Calculated properties

We ran DFT (r2SCAN) on Be14C5N3 in R-3m and found that its volume is 6.8 Å3/atom.
When AlPO4 (aluminum phosphate) in C2 is calculated with DFT (r2SCAN), the volume is 17.3 Å3/atom. Measurements on AlPO4 (P3221) find a volume of 12.88 Å³/atom (298 K, diffraction).
We ran DFT (PBE) on K3 Mn2 O8 Si2 in C2 and found that its volume is 16.4 Å3/atom.
When Ba2PbTiO5 in P4mm is calculated with r²SCANh, the volume is 15.6 Å3/atom.
We ran BEEF-vdW on La1 Te3 Y1 in Cmcm and found that its volume is 34.8 Å3/atom.
When Co4 Ga1 Ge1 Nb2 in P4/mmm is calculated with DFT (r2SCAN), the volume is 13.1 Å3/atom.
We ran HSEsol on Ag2 Ba1 S4 Sn1 in I222 and found that its volume is 24.4 Å3/atom. When it is measured, the volume is 24.78 Å³/atom (diffraction).
We ran hybrid DFT (HSE06) on I1 O2 Pb1 Sb1 in Cmcm and found that its volume is 22.2 Å3/atom.